DFT results

| compound | symmetry | functional | G [GPa] | tensile modulus [GPa] | experiment |
|---|---|---|---|---|---|
| KLiTa4Te3 | P4/mmm, tetragonal | DFT-r2SCAN | 22 | 55 | - |
| Nb3Ga2 | P4/mbm, tetragonal | DFT-r2SCAN | 106 | 267 | - |
| MnNb3O6 | P6322 | DFT-r2SCAN | 70 | 179 | - |
| Ba2YCu3O7 | Pmmm, orthorhombic | DFT-r2SCAN | 65 | 167 | shear modulus = 63.09 GPa (powder, 0 K, ultrasonic pulse-echo), Young's modulus = 182 GPa (orthorhombic, 300 K, self-flux grown, AFM force spectroscopy) |
| Ni13Pd4PtIn6N4 | P4/mmm, tetragonal | DFT-r2SCAN | 63 | 171 | - |
| Pt3Cd7 | R3 | DFT-r2SCAN | 26 | 67 | - |
| Sr2MgCrO6 | Fm-3m, cubic | r2SCAN+U | 84 | 212 | - |
| Al2Si7C7N2 | P3m1, trigonal | r2SCAN+rVV10 | 180 | 426 | - |
| KCuTiS3 | Cmcm | DFT-r2SCAN | 30 | 74 | - |
| Ca3Hf7C7O3 | P4/mmm, tetragonal | DFT-r2SCAN | 148 | 352 | - |
| B2TeSe | R3m, rhombohedral | DFT-r2SCAN | 27 | 64 | - |
| Ti3O | P6_322, hexagonal | DFT-r2SCAN | 64 | 170 | - |
| TaNiPt2 | I4/mmm, tetragonal | DFT-r2SCAN | 120 | 314 | - |
| TiV9O25 | P-1 | r2SCAN+U | 31 | 71 | - |
| In4Bi3Te | P4mm | r2SCAN+rVV10 | 16 | 40 | - |
| MgCdAs4 | P2_1/c, monoclinic | DFT-r2SCAN | 20 | 52 | - |
| TiTc | Pm-3m | DFT-r2SCAN | 72.8 | 196 | - |
| Bi2MgTe4 | Fd-3m, cubic | r2SCAN+rVV10 | 11 | 31 | - |
| Ti3Pt2Au2C2 | R-3m, rhombohedral | DFT-r2SCAN | 70 | 188 | - |
| Y3Ga3Mo2O12 | Ia-3d, cubic | DFT-r2SCAN | 66 | 176 | - |
| HfPt5Si | P4/mmm, tetragonal | DFT-r2SCAN | 93 | 247 | - |
| HgScAlSiO6 | C2, monoclinic | DFT-r2SCAN | 50 | 131 | - |
| LiCu4Sb | F-43m, cubic | DFT-r2SCAN | 59 | 148 | - |
| MgZnGeSeBrCl3 | Pm, monoclinic | DFT-r2SCAN | 8 | 19 | - |